Computed values

Task: estimate the LDA result for a two-dimensional (2D) nanosheet of VSn₂PtS₈ (strained +0.8% along both in-plane axes).
Answer: work function 6.1 eV

Q: What does MACE-MPA-0 (machine-learned potential) give for ScLuS₃ (R-3c)?
A: The energy of formation is -1.7 eV/atom.

Task: estimate the GFN1-xTB (tight binding) result for Mo3ReS8 (Pmm2) (+0.5% uniaxial strain along [100]).
Answer: calculated band gap 0.0 eV

Q: What does PET-OMat-S (machine-learned potential) give for Ge₄S₅Te₃ (Cm) (remark: doubtful: it relaxed to a cell whose proportions differ from the given one's by over 8%; without LO-TO splitting)?
A: The top optical phonon is 316 cm-1.

Q: What does AM05 give for BaGeO3 (Amm2)?
A: The calculated band gap is 1.1 eV.

Q: What does PBEsol give for Ga₃NO₃ (P6₃/m) ((0001) in-plane biaxial strain of +0.5%)?
A: The lattice constant a is 8.283 Å, the lattice constant c is 3.099 Å, the density is 4.891 g/cm³, the mean distance to the nearest neighbour is 1.858 Å, the shortest distance from Ga to its first shell of neighbours is 1.833 Å and the longest distance from Ga to its first shell of neighbours is 1.897 Å.

Task: estimate the rSCAN result for Li₆NBr₃ (Fm-3m) (12 GPa).
Answer: volume 14 Å³/atom
Measurements on Li6NBr3 (Fm-3m) at ambient pressure find a volume of 17.59 Å³/atom (diffraction).

Task: estimate the PBEsol result for InGaZnO₄ (IGZO) (R3m).
Answer: lattice constant a 3.318 Å, lattice constant c 25.80 Å, density 6.359 g/cm³, mean distance to the nearest neighbour 1.985 Å, shortest distance from Zn to its first shell of neighbours 1.971 Å and longest distance from Zn to its first shell of neighbours 1.996 Å
In experiments on InGaZnO4 (amorphous), the density is 5.9 g/cm³ (film, X-ray reflectivity).

Task: estimate the PBEsol result for HgZnSSe (R3m) (under uniaxial strain of -3.6% in the [0001] direction, other dimensions fixed).
Answer: mean distance to the nearest neighbour 2.412 Å, shortest distance from Se to its first shell of neighbours 2.396 Å and longest distance from Se to its first shell of neighbours 2.579 Å

Task: estimate the PBE result for Cd₃Se₂Te (Imm2).
Answer: energy of formation -0.6 eV/atom

Task: estimate the PBE result for Pd₃HgCd₃Sn (Pm) ((100) biaxial strain, ε_∥ = +2%, ε_⊥ = 0).
Answer: density of states within about 0.2 eV of the Fermi level 0.342 states/eV per atom and mean in-plane stress, positive in tension 3.483 GPa

Task: estimate the PBEsol result for InGaN2 (P3m1) (+2.4% biaxial strain in the (0001) plane) (remark: doubtful: the gap is so narrow that the bands may be inverted).
Answer: hole mass (harmonic mean over directions) 0.118 m_e

Task: estimate the PET-OMAD-S (machine-learned potential) result for In₂BrI (Cm).
Answer: bulk modulus 20 GPa

Q: What does PBE give for HfTiNbVN₄ (P2/m)?
A: The net moment is 0.1 μB/atom.

Task: estimate the PBE result for Cd₅ZnO₆ (P2/m).
Answer: volume 13 Å³/atom

Task: estimate the LDA result for In₂F (P-3m1).
Answer: density of states within about 0.2 eV of the Fermi level 0.323 states/eV per atom and mean Fermi velocity 9.536 10⁵ m/s

Task: estimate the PBE+D3(BJ) result for HfTaS₃Se (P3m1) (-2.25% uniaxial strain parallel to [1-100]).
Answer: volume 20 Å³/atom

Task: estimate the PBE+U result for Eu₅Ga₂B₈ (P4/mbm).
Answer: lattice constant a 7.392 Å and lattice constant c 9.389 Å

Q: What does PBEsol give for ZnO (zinc(II) oxide) (P4₂/mnm)?
A: The volume is 12 Å³/atom.
When ZnO (P63mc) is measured, the volume is 11.80 Å³/atom (diffraction).

Q: What does PBEsol give for delta-hafnium mononitride ((001) biaxial strain, ε_∥ = +1.5%, ε_⊥ = 0)?
A: The density of states within about 0.2 eV of the Fermi level is 0.303 states/eV per atom, the mean Fermi velocity is 10.84 10⁵ m/s, the energy relative to the unstrained cell is 11.33 meV/atom and the mean in-plane stress, positive in tension is 10.15 GPa.

Q: What does PBE give for wolframite indium niobate (strained +1.8% in shear between [001] and [010])?
A: The energy relative to the unstrained cell is 0.829 meV/atom and the shear stress is 1.179 GPa.

Task: estimate the PBEsol result for TaMoC₂ (R-3m).
Answer: energy of formation -0.3 eV/atom

Task: estimate the SCAN result for VMoGeSi₃ (Amm2).
Answer: density of states within about 0.2 eV of the Fermi level 0.340 states/eV per atom

Q: What does PBEsol give for Cu₂NiSn (Amm2) ((001) in-plane biaxial strain of +1%)?
A: The longest distance from Sn to its first shell of neighbours is 2.744 Å and the strain normal to the (001) plane is -1.092 %.